Calculated properties

r²SCAN+rVV10 gives Mo3SSe3Te2 (P3m1, #156) a formation enthalpy of -0.41 eV atom⁻¹. DFT (r2SCAN) predicts that ordered In0.5Al0.5P0.5Sb0.5 (Pmm2, #25) (remark: without LO-TO splitting) has a highest-frequency Γ mode without LO–TO splitting of 381 cm⁻¹. PET-OMat-S (machine-learned potential) gives Pd4Mg3Al (I4/mmm) an elastic stiffness constant C44 of 62.74 GPa, a Voigt-Reuss-Hill Poisson ratio ν_VRH of 0.378, an aggregate compressional wave velocity VP of 4.529 km/s, a transverse sound velocity vt of the polycrystalline aggregate of 2.007 km/s and a Debye temperature from elastic constants of 269.2 K. PET-OMAD-S (machine-learned potential) gives zinc monosulfide (ZnS) (P6_3mc, #186) (+1% [1-100] uniaxial strain) an E_strained − E_unstrained of 0.559 meV per atom and a uniaxial tensile stress (negative in compression) of 0.936 GPa. HSE12 gives TaAu (P4/mmm) a computed electronic band gap of 0.00 eV. DFT (r2SCAN) predicts that NaNCO (R3m) (at 7.5 GPa) has a (V − V0)/V0 of -15.81 %. hybrid DFT (HSE06) gives C38-type manganese aluminum germanide ((110) in-plane biaxial strain of +2%, no out-of-plane cell relaxation) a DOS near EF (about ±0.2 eV) of 0.249 states/eV per atom, an electron spin polarization in an energy window around EF of -1.54 % and a largest local spin magnetic moment μ_spin of 3.942 μB. Experimentally, unstrained MnAlGe (P4/nmm) has an ordered moment of 1.4 μB (powder, for Mn, neutron diffraction). PET-MAD-S 1.6+D3(BJ) (machine-learned potential) gives Na2LiBi (P6_3/mmc, #194) a Hill shear modulus of 17.93 GPa, a polycrystalline Young's modulus (Hill) of 42.14 GPa, an elastic stiffness constant C11 of 50.83 GPa, an elastic stiffness constant C12 of 9.88 GPa, an elastic stiffness constant C13 of 4.66 GPa and an elastic stiffness constant C33 of 54.58 GPa. WC predicts that Ga2AlN2As (P3m1) has a DOS near EF (about ±0.4 eV) of 0.142 states/eV per atom. r²SCAN+D3(BJ) predicts that oxygen (O) (Cmcm, #63) has a lattice constant c of 3.002 Å and a calculated density of 2.296 g/cm3. When O2 (solid) is measured, the density is 1.512 g/cm³ (30 K). M08-HX gives In2SrCl2Br2 (C2/m, #12) a computed minimum vertical band gap of 5.169 eV. HISS predicts that Sn3Si2C3 (Fmm2) has a DOS near EF (about ±0.2 eV) of 0.241 states/eV per atom. SevenNet-l3i5 (machine-learned potential) gives dolomite-type SrMgC2O6 (+1% (0001) biaxial strain) an E_strained − E_unstrained of 1.309 meV per atom and a mean in-plane normal stress in the tension-positive convention of 1.751 GPa. HSE12s predicts that ordered Ta0.5Nb0.5SiC2 (P3m1, #156) has a min. optical phonon freq. at Γ (imag. as negative) of 74.05 cm⁻¹. r²SCAN+rVV10 predicts that GaAlSb2 (I-42d) has a reciprocal of the direction-averaged inverse hole effective mass of 0.143 m_0. DFT (r2SCAN) gives YCuZn (Cmcm) a formation enthalpy of -0.33 eV atom⁻¹. MACE-MPA-0 (machine-learned potential) predicts that ZrAgIn2 (P4/mmm, #123) (remark: without LO-TO splitting) has a highest-frequency Γ mode without LO–TO splitting of 169 cm⁻¹. DFT (r2SCAN) predicts that dihafnium sulfide (Hf2S) (P6_3/mmc, #194) (-2.4% (10-10) biaxial strain) has an average volume per atom of 18.9 A^3/atom. DFT (r2SCAN) predicts that ordered Mg0.25Cd0.5Hg0.25S (I-42m, #121) has a formation enthalpy of -0.88 eV atom⁻¹. OFR2 gives Mg3Se2Te (Imm2, #44) an average volume per atom of 27.9 A^3/atom. hybrid DFT (HSE06) gives YNiIn2 (Cmcm) a DOS near EF (about ±0.4 eV) of 0.370 states/eV per atom. DFT (LDA) gives KPtO6I (P312) (+1.5% biaxial strain in the (11-20) plane, other dimensions held) an E_strained − E_unstrained of 3.041 meV per atom and a mean in-plane normal stress in the tension-positive convention of 2.094 GPa. DFT (r2SCAN) predicts that ordered W0.5Mo0.5O3 (R3m, #160) (pressurized to 4 GPa) has an average volume per atom of 13.7 A^3/atom. optB86b-vdW gives Co2Al3RuCu2 (I4mm, #107) a computed electronic band gap of 0.00 eV. rVV10 predicts that ordered Zr0.5Ti0.5Se0.75S1.25 (Cm, #8) (remark: doubtful: the cells may differ in a second way, such as a distortion that only some of them made, so their differences needn't come from the stated change) has a maximum phonon frequency at Γ (simulation cell) of 339.3 cm⁻¹. DFT (r2SCAN) predicts that ordered PbSe0.8Te0.2 (R-3m, #166) (pressurized to 8 GPa) (remark: without LO-TO splitting) has a highest-frequency Γ mode without LO–TO splitting of 171 cm⁻¹. PET-MAD-S 1.6 (machine-learned potential) predicts that wurtz-kesterite Li2ZnGeSe4 has a formation enthalpy of -0.92 eV atom⁻¹. HSE12 predicts that epsilon-iron monosilicide (+2% (001) biaxial strain) (remark: doubtful: the k-points may have missed a band edge, or a crossing of bands) has a computed electronic band gap of 1.95 eV. When unstrained FeSi (cubic, P213) is measured, the band gap is 0.06 eV (approximate, below 100 K; gap closes at higher temperature). AM05 predicts that NiCu2 (I4/mmm, #139) (remark: without LO-TO splitting) has a highest-frequency Γ mode without LO–TO splitting of 260 cm⁻¹. DFT (r2SCAN) predicts that Cd3Sc3As3SeS2 (Cm, #8) has a mean S–neighbor distance (4 nearest neighbors) of 2.583 Å and a mean Se–neighbor distance (4 nearest neighbors) of 2.685 Å. DFT (PBEsol) predicts that KBTiO4 (I-4, #82) (remark: doubtful) has a reciprocal of the direction-averaged inverse hole effective mass of 2.098 m_0. DFT (PBEsol) gives RbInPH (P63mc) an average volume per atom of 24.2 A^3/atom.